Task: estimate the DFT-PBE result for Nb substituting for Ta in TaSi3C4 (space group P3m1) (1 in 4).
Answer: electronic density of states near the Fermi level (within about 0.4 eV) 0.235 states/eV per atom

Task: estimate the DFT-PBE result for AlGa₂P₂Sb (space group P3m1).
Answer: unit cell dimension a 4.058 Å, c-axis lattice parameter 9.961 Å, calculated density 4.093 g/cc, mean distance to the closest neighbouring atom 2.428 Å and shortest interatomic contact 2.383 Å

Task: estimate the PBE+D3(BJ) result for a Sb dopant on a Se site (SbSe) in SSeTi (space group P-6m2) (site fraction 1/8).
Answer: unit cell dimension a 3.390 Å, c-axis lattice parameter 12.09 Å, average bond length at the dopant site (3 nearest neighbors) 2.569 Å and volumetric strain based on volume per atom 2.053 %

Task: estimate the DFT-PBE result for a neutral missing As atom (VAs) (site 2 of 5) in Al₄As₅B (space group Cm) (30-atom cell, μi = μi(pure element)) (remark: doubtful).
Answer: defect formation energy 2.86 eV

Task: estimate the DFT-PBE result for a neutral Ti vacancy in cubic SrTiO3 (space group Pm-3m) (40-atom cell) (remark: doubtful: the moment doesn't fit the electron count, so bands are partly filled on this k-mesh).
Answer: M_tot per cell 3.332 μB and maximum site-projected spin moment 0.351 μB

Task: estimate the PBE0 result for Se substituting for S (site 2 of 5) in a sheet of Hf2Zr3S10 (1 in 20).
Answer: conduction band minimum below the vacuum level 4.68 eV

Task: estimate the DFT-PBE result for the magnesium tin zinc oxide MgSnZn₄O₆ (space group Cm).
Answer: average nearest-neighbor distance around Mg (CN = 4) 2.010 Å and average nearest-neighbor distance around Sn (CN = 4) 2.293 Å

Q: What does DFT-r2SCAN give for a (010)-oriented surface of scandium aluminum nitride Sc₄AlN₅ (space group Immm) (slab thickness = 4.4 Å)?
A: The surface energy γ is 1.22 J m-2.

Task: estimate the DFT-PBEsol result for Co (space group Fm-3m).
Answer: mean atomic volume 10.4 Å3/atom
Measurements on it find a volume of 11.13 Å³/atom (291 K, diffraction).

Task: estimate the DFT-r2SCAN result for a (010)-oriented surface of indium aluminum nitride InAlN₂ (space group Cm) (slab thickness = 8.3 Å).
Answer: surface energy γ 1.79 J m-2

Q: What does HSE06@PBE give for the (100) surface of HfO2 (space group P42/nmc) (12.4 Å film)?
A: The calculated E_gap is 5.30 eV.
When bulk HfO2 (phase not stated) is measured, the band gap is 5.55 eV.

Task: estimate the PET-MAD-S 1.6 (machine-learned potential) result for neutral antisite Se on the S sublattice (SeS) (site 2 of 2) in In₂Li₂S₃Se (space group C2) (48-atom cell, μi = μi(pure element)).
Answer: defect formation energy 0.24 eV

Task: estimate the DFT-r2SCAN result for a S dopant on a Sb site (SSb) in chalcopyrite zinc tin antimonide (site fraction 1/16).
Answer: average bond length at the dopant site (4 nearest neighbors) 2.584 Å and volumetric strain based on volume per atom -1.025 %

Task: estimate the DFT-PBEsol result for InScAl2O6 (space group Cm).
Answer: unit cell dimension a 12.72 Å, lattice parameter b 3.140 Å, c-axis lattice parameter 5.877 Å, calculated density 4.474 g/cc, mean distance to the closest neighbouring atom 1.836 Å and average nearest-neighbor distance around Sc (CN = 6) 2.119 Å

Q: What does DFT-PBEsol give for Pb substituting for Tl in a sheet of TlGeF3 (1 in 4) (remark: doubtful)?
A: The lattice parameter b is 5.392 Å and the per-atom area change ΔA/A0 is -3.837 %.

Q: What does DFT-r2SCAN give for disodium chromate (Na₂CrO₄) (space group Cmcm) (remark: doubtful)?
A: The unit cell dimension a is 5.842 Å, the lattice parameter b is 9.152 Å and the c-axis lattice parameter is 7.085 Å.
In the lab, it shows a = 5.862, b = 9.251, c = 7.145 Å (diffraction, on the paper's own axes).

Q: What does DFT-PBE give for YScO3 (space group Pnma)?
A: The mean atomic volume is 12.5 Å3/atom.

Task: estimate the PBE+D3(BJ) result for NbWN2Cl2 (space group Cm).
Answer: mean atomic volume 15.1 Å3/atom

Task: estimate the DFT-PBE result for AlCu₂IN₂ (100) (space group I-4m2) (slab thickness = 7.6 Å).
Answer: mean distance to the closest neighbouring atom 2.023 Å, extent of the slab's atomic coordinates along the surface normal 11.52 Å and shortest interatomic contact 1.811 Å

Q: What does DFT-PBEsol give for a neutral missing Be atom (VBe) in BeCTeTi (space group R3m) (28-atom cell, μi = μi(pure element))?
A: The defect formation energy is -0.02 eV.

Q: What does DFT-PBEsol give for the (10-10) surface of TaW2N3 (space group P-62m) (12.9 Å film) (remark: doubtful)?
A: The electronic density of states near the Fermi level (within about 0.2 eV) is 0.492 states/eV per atom.

Task: estimate the DFT-r2SCAN result for hcp technetium (10-10) (space group P6₃/mmc) (slab thickness = 11.8 Å).
Answer: electronic density of states near the Fermi level (within about 0.2 eV) 0.916 states/eV per atom

Q: What does rVV10 give for Mo₃S₄Te₄V (space group Pm)?
A: The formation energy from the elements is -0.53 eV atom⁻¹.

Task: estimate the DFT-PBEsol result for a (110) film of InSb (about 9 Å thick, with As for the outermost Sb).
Answer: ionization potential (IP) 4.73 eV

Task: estimate the vdW-DF2 result for platinum monosulfide (PtS) (space group P4₂/mmc).
Answer: mean atomic volume 21.0 Å3/atom
Measurements on PtS (P42/mmc) find a volume of 18.36 Å³/atom (diffraction).

Q: What does DFT-PBE give for a (100)-oriented surface of PtCuAl₄ intermetallic (space group I422) (slab thickness = 9.2 Å)?
A: The mean distance to the closest neighbouring atom is 2.520 Å, the extent of the slab's atomic coordinates along the surface normal is 7.585 Å and the shortest interatomic contact is 2.482 Å.

Q: What does DFT-r2SCAN give for CdSeTeZn (space group R3m)?
A: The calculated widest gap in the density of states around EF is 1.175 eV and the calculated gap between the highest occupied and lowest unoccupied levels is 1.175 eV.

Task: estimate the DFT-r2SCAN result for the lithium aluminum gallium oxide Li₂AlGaO₄ (space group Pc).
Answer: calculated density 3.487 g/cc, mean distance to the closest neighbouring atom 1.826 Å, unit cell dimension a 4.951 Å, lattice parameter b 5.330 Å, c-axis lattice parameter 8.006 Å and β (conventional cell) 128.1 °

Q: What does DFT-PBEsol give for Cd₄MgSe₃Te₂ (11-20) (space group R3m) (slab thickness = 4.4 Å)?
A: The mean distance to the closest neighbouring atom is 2.592 Å, the extent of the slab's atomic coordinates along the surface normal is 3.024 Å and the shortest interatomic contact is 2.503 Å.

Task: estimate the DFT-PBE result for a (100)-oriented surface of palladium nickel silicide PdNiSi₂ (space group Pmn2₁) (slab thickness = 10.2 Å).
Answer: electronic density of states near the Fermi level (within about 0.2 eV) 0.368 states/eV per atom

Task: estimate the DFT-PBEsol result for the (0001) surface of AuAg3 (space group P63/mmc) (4.7 Å film).
Answer: mean distance to the closest neighbouring atom 2.861 Å, extent of the slab's atomic coordinates along the surface normal 2.382 Å and shortest interatomic contact 2.860 Å

Task: estimate the DFT (LDA) result for L10 GaMn (space group P4/mmm).
Answer: electronic density of states near the Fermi level (within about 0.2 eV) 0.498 states/eV per atom, average electron speed at the Fermi level 4.892 10⁵ m/s, spin polarization ratio near the Fermi energy -30.15 % and maximum site-projected spin moment 2.732 μB